DFT results

PBE+D3(BJ) gives a Brᵢ× center in ordered BiBr₀.₅I₂.₅ (Cm) (24-atom cell) a theoretical largest energy gap near the Fermi level of 0.915 eV and a theoretical electronic gap between occupied and empty levels of 0.000 eV.
LDA gives tetragonal hafnium dioxide (under +0.5% of biaxial strain in the (001) plane) a theoretical largest energy gap near the Fermi level of 4.440 eV and a theoretical electronic gap between occupied and empty levels of 4.440 eV. In experiments on unstrained HfO2 (monoclinic, P21/c), the band gap is 5.7 eV.
MS2 gives a Pb_In center (site 2 of 3) in As₂Ga₂In₃P₃ (Cm) (1 in 9) a theoretical largest energy gap near the Fermi level of 0.288 eV and a theoretical electronic gap between occupied and empty levels of 0.000 eV.
B3LYP gives CsLaS₂ (R3̄m) (under +2% of biaxial strain in the (0001) plane (on the ordered crystal's own axes)) a theoretical largest energy gap near the Fermi level of 3.991 eV and a theoretical electronic gap between occupied and empty levels of 3.991 eV.
HSE03 predicts that As₂GaIn₄P₃ (Cm) has a theoretical largest energy gap near the Fermi level of 0.465 eV and a theoretical electronic gap between occupied and empty levels of 0.465 eV.
HSEsol gives a Se_N center in zinc-blende aluminium nitride (1 in 16) (remark: doubtful) a theoretical largest energy gap near the Fermi level of 2.700 eV, a total spin magnetic moment of the cell of 0.250 μ_B and a maximum site-projected spin moment of 0.004 μ_B. Experimentally, undoped AlN (zincblende, F-43m) has a band gap of 5.4 eV (indirect).
PBE0 predicts that Ga substituting for Pb in Rb2PbCl6 (Fm-3m) (1 in 4) has a theoretical largest energy gap near the Fermi level of 2.567 eV and a total spin magnetic moment of the cell of 1 μ_B.
HSEsol predicts that a Fe_Al center (site 2 of 3) in Al₃Ga₂InN₆ (P1) (1 in 9) has a theoretical largest energy gap near the Fermi level of 3.146 eV, a theoretical electronic gap between occupied and empty levels of 3.146 eV, a total spin magnetic moment of the cell of 5 μ_B and a maximum site-projected spin moment of 3.764 μ_B.
PBEsol predicts that H₆Na₃O₇V (R3) has a theoretical largest energy gap near the Fermi level of 3.877 eV and a theoretical electronic gap between occupied and empty levels of 3.877 eV.
r2SCANh predicts that a Sb_S center (next to 4 Cd) in Cd₂S₃Zn (P3m1) (1 in 12) (remark: doubtful) has a theoretical largest energy gap near the Fermi level of 0.544 eV, a total spin magnetic moment of the cell of 0.999 μ_B and a maximum site-projected spin moment of 0.302 μ_B.
PBE0 predicts that a V_Se× center (2-fold site) in antimonselite (antimony(III) selenide) (40-atom cell) has a theoretical largest energy gap near the Fermi level of 1.160 eV and a theoretical electronic gap between occupied and empty levels of 1.160 eV. In experiments on undoped Sb2Se3 (orthorhombic, Pnma), the band gap is 1.2 eV (0 K, approximate).
PBEsol predicts that a Hᵢ× center in Ga₂InP₃ (P3m1) (24-atom cell) has a theoretical largest energy gap near the Fermi level of 0.954 eV and a theoretical electronic gap between occupied and empty levels of 0.000 eV.
r2SCAN+rVV10 predicts that YSc2InN4 (I4/mmm) has a theoretical largest energy gap near the Fermi level of 1.014 eV and a theoretical electronic gap between occupied and empty levels of 1.014 eV.
WC gives CdMg3SeTe3 (Pmm2) a theoretical largest energy gap near the Fermi level of 1.756 eV and a theoretical electronic gap between occupied and empty levels of 1.756 eV.
HSE06@PBE gives a V_Se× center (site 1 of 4) in Cd₅Se₆Zn (R3) (24-atom cell) (remark: doubtful) a theoretical largest energy gap near the Fermi level of 1.716 eV.
r2SCAN+D3(BJ)-ATM gives an As_Sb center (site 1 of 7) in Al₃Ga₄Sb₇ (Cm) (1 in 21) a theoretical largest energy gap near the Fermi level of 1.001 eV and a theoretical electronic gap between occupied and empty levels of 1.001 eV.
PBE+D2 predicts that ordered Sn₀.₅Ge₀.₅O (P4/nmm) (under -0.75% of biaxial strain in the (001) plane) has a theoretical largest energy gap near the Fermi level of 0.753 eV and a theoretical electronic gap between occupied and empty levels of 0.753 eV.
mBJ gives ordered Si₀.₅Ge₀.₅ (P1) a theoretical largest energy gap near the Fermi level of 1.147 eV and a theoretical electronic gap between occupied and empty levels of 1.147 eV. When Si0.5Ge0.5 (alloy, amorphous) is measured, the optical gap is 1.45 eV (film, hydrogenated a-Si,Ge:H, about 50 at.% Ge, glow discharge, Tauc plot).
r2SCAN predicts that a neutral O vacancy (next to 1 Al and 1 As) in Al2AsPO8 (P222) (24-atom cell) has a theoretical largest energy gap near the Fermi level of 4.184 eV and a theoretical electronic gap between occupied and empty levels of 4.184 eV.
HSE06@PBE gives Ge₂HfO₈Zr (I4̄) a theoretical largest energy gap near the Fermi level of 6.102 eV and a theoretical electronic gap between occupied and empty levels of 6.102 eV.
HSE06@PBE gives ordered Ga₀.₇₅Al₀.₂₅P (Amm2) a theoretical largest energy gap near the Fermi level of 2.279 eV and a theoretical electronic gap between occupied and empty levels of 2.279 eV.
HSE06@PBE predicts that a S_Se× center (site 1 of 3) in Pb₆SSe₃Te₂ (P3m1) (48-atom cell) has a theoretical largest energy gap near the Fermi level of 0.661 eV and a theoretical electronic gap between occupied and empty levels of 0.661 eV.
LDA gives a V_Pb× center (site 2 of 2) in Pb₂ZrTiO₆ (lead zirconate titanate 50/50) (P4mm) (30-atom cell) a theoretical largest energy gap near the Fermi level of 1.637 eV and a theoretical electronic gap between occupied and empty levels of 0.000 eV.
r2SCAN predicts that rhombohedral BFO (R3c) has a theoretical largest energy gap near the Fermi level of 1.933 eV and a theoretical electronic gap between occupied and empty levels of 1.933 eV.
r2SCAN predicts that Sb substituting for Se in Cd2SeTe (R3m) (1 in 7) has a theoretical largest energy gap near the Fermi level of 0.428 eV and a theoretical electronic gap between occupied and empty levels of 0.027 eV.
rev-vdW-DF2 predicts that a Sb_S center (next to 3 W) in ordered W₀.₅Mo₀.₅S₂ (P6̄m2) (1 in 16) has a theoretical largest energy gap near the Fermi level of 0.673 eV and a theoretical electronic gap between occupied and empty levels of 0.000 eV. Experimentally, undoped W0.5Mo0.5S2 (alloy, P63/mmc) has a band gap of 1.4 eV (photoluminescence at ambient conditions).
HSE06@PBE gives Li₃PS₂Se₂ (C2) a theoretical largest energy gap near the Fermi level of 3.360 eV and a theoretical electronic gap between occupied and empty levels of 3.360 eV.
PBEsol gives a Bi_Zr center (site 2 of 2) in ordered Hf₀.₂₅Zr₀.₇₅O₂ (Pmm2) (1 in 6) a theoretical largest energy gap near the Fermi level of 2.983 eV and a theoretical electronic gap between occupied and empty levels of 0.000 eV.
SCAN predicts that ordered Zr₀.₅Ti₀.₅S₂ (P3̄m1) has a theoretical largest energy gap near the Fermi level of 0.297 eV and a theoretical electronic gap between occupied and empty levels of 0.297 eV.
PBE+D3 predicts that B3 zinc(II) oxide has a theoretical largest energy gap near the Fermi level of 0.599 eV and a theoretical electronic gap between occupied and empty levels of 0.599 eV. As measured, ZnO (F-43m) has a band gap of 3.27 eV (zinc blende).
PBEsol gives a neutral Ta-on-Li antisite (site 2 of 2) in Li2TaNbO6 (R3) (40-atom cell) a theoretical largest energy gap near the Fermi level of 2.653 eV and a theoretical electronic gap between occupied and empty levels of 0.110 eV.
r2SCAN+rVV10 gives r-boron nitride (R3m) a theoretical largest energy gap near the Fermi level of 4.617 eV and a theoretical electronic gap between occupied and empty levels of 4.617 eV. Measurements on BN (R3m) find an optical gap of 5.95 eV (3-layer polytype, 8 K, micro-photoluminescence).